Calculated properties

At the PET-OMat-S (machine-learned potential) level, Ta2W3NbC6 [Cm] shows a VRH shear modulus G of 194.0 GPa, an aggregate Young's modulus Y (VRH) of 484.8 GPa, a Poisson's ratio from the Hill-averaged bulk and shear moduli of 0.250, a longitudinal wave speed cL in a polycrystal of 6.566 km/s, a vt (polycrystal) of 3.793 km/s and an elastic-constant Debye temperature TD of 562.5 K.

When SnSe (orthorhombic GeS-type layered (gamma phase), Pnma) is measured, a = 11.5, b = 4.15, c = 4.44 Å (ceramic, 300 K, Pnma setting, powder XRD, on the paper's own axes). When unstrained SnSe (Pnma) is measured, the density is 6.179 g/cm³. According to rev-vdW-DF2, α-SnSe [Pnma] (+1.5% uniaxial strain along [010]) has an a of 11.73 Å, a b-axis lattice constant of 4.269 Å, a unit-cell edge length c of 4.388 Å, a crystal density of 5.974 g/cm3, an average nearest-neighbor distance ⟨dNN⟩ of 2.769 Å and a minimum first-shell coordination distance d_min of Se of 2.769 Å.

According to LDA, orthorhombic AlB5As6 [Amm2] (at 1 GPa) has a theoretical VBM–CBM gap of 0.00 eV.

At the LDA level, HfTi5N6 [P2/m] (remark: doubtful: it includes the strain energy of another functional's geometry) shows an E_form of -2.40 eV/atom.

According to r2SCAN, CsCl-type ZnAg (+2% uniaxial strain along [111], other dimensions held) has an average nearest-neighbor distance ⟨dNN⟩ of 2.727 Å, a minimum first-shell coordination distance d_min of Ag of 2.727 Å and a longest Ag bond length in the first coordination shell of 2.775 Å.

According to MACE-MPA-0 (machine-learned potential), trigonal AlNbN2 [P-3m1] (+2.4% biaxial strain in the (0001) plane, other dimensions held) has a wavenumber of the lowest-lying optical phonon at the Brillouin zone centre (negative if imaginary) of 130.2 cm⁻¹.

According to rigid-ion Morse (force field), trigonal Zn3MgO4 [P3m1] has a V/N of 11.7 Å³/atom.

According to RPBE, rhombohedral Rb5Cs3O4 [R3m] has a V/N of 39.5 Å³/atom.

According to r2SCAN, hexagonal VTaN2 [P-6] has a density of states within about 0.4 eV of the Fermi energy of 0.222 states/eV per atom.

According to PBE, thortveitite (Sc2Si2O7) has a mean distance d_avg of the 6 nearest atoms from the Sc site of 2.139 Å.

At the SCAN level, an ultrathin sheet of Sn3GeSSe7 (-1% biaxial strain in its plane) shows a theoretical Eg (direct) of 0.739 eV.

Measurements on AlLaO3 (Pm-3m) find a volume of 11.11 Å³/atom (diffraction). According to PBE, trigonal AlLaO3 [P3m1] has a V/N of 13.9 Å³/atom.

According to Stillinger-Weber (force field), tetragonal Hg2SSe [P-4m2] (+1% biaxial strain in the (001) plane) has an E_strain of 1.167 meV/atom and an average in-plane stress (tensile positive) of 0.690 GPa.

At the PBEsol level, monoclinic Nb5TaHfN7 [Cm] shows an E_form of -1.32 eV/atom.

According to PBEsol, orthorhombic CoPtB2 [Pmn21] has a crystal density of 12.29 g/cm3, an average nearest-neighbor distance ⟨dNN⟩ of 1.960 Å, an a of 3.005 Å, a b-axis lattice constant of 6.460 Å, a unit-cell edge length c of 3.837 Å and a mean distance d_avg of the 7 nearest atoms from the Pt site of 2.441 Å.

According to EAM (force field), TiMoCo [Ima2] (+2.4% biaxial strain in the (100) plane) has a V/N of 15.2 Å³/atom.

At the HSE06 level, orthorhombic FeSeS [Pmn21] (+2.4% biaxial strain in the (100) plane, other dimensions held) shows a theoretical VBM–CBM gap of 1.57 eV.

At the r2SCAN level, hexagonal Al3Rh2Mn3 [P-6m2] shows a total magnetic moment per atom of 1.50 μB/atom.

In experiments on Si0.5Ge0.5 (alloy, amorphous), the optical gap is 1.43 eV (film, hydrogenated a-Si,Ge:H, about 50 at.% Ge, magnetron sputtered, Tauc plot). At the r2SCAN level, SiGe [C2/c] (at 1.5 GPa) shows a theoretical VBM–CBM gap of 0.71 eV.

According to PBE, orthorhombic Cs2TeSe2 [Cmc21] (+1.6% uniaxial strain along [010], other dimensions held) has an average nearest-neighbor distance ⟨dNN⟩ of 3.038 Å, a minimum first-shell coordination distance d_min of Cs of 3.710 Å and a longest Cs bond length in the first coordination shell of 4.267 Å.

At the r2SCAN level, orthorhombic Zr3Ta2CN4 [Amm2] shows a density of states within about 0.2 eV of the Fermi energy of 0.425 states/eV per atom.

At the SCAN level, cubic GaPdLi2 [F-43m] shows a density of states within about 0.2 eV of the Fermi energy of 0.339 states/eV per atom and a mean magnitude of the group velocity on the Fermi surface of 9.088 10⁵ m/s.

According to PBE, orthorhombic Sn2CO6 [C222] has an a of 5.471 Å, a b-axis lattice constant of 9.140 Å, a unit-cell edge length c of 6.071 Å, a crystal density of 3.779 g/cm3 and an average nearest-neighbor distance ⟨dNN⟩ of 1.643 Å.

According to PBE, rhombohedral HgCdSTe [R3m] (-3% biaxial strain in the (0001) plane) (remark: without LO-TO splitting) has a highest Γ-point phonon frequency of 245 cm⁻¹.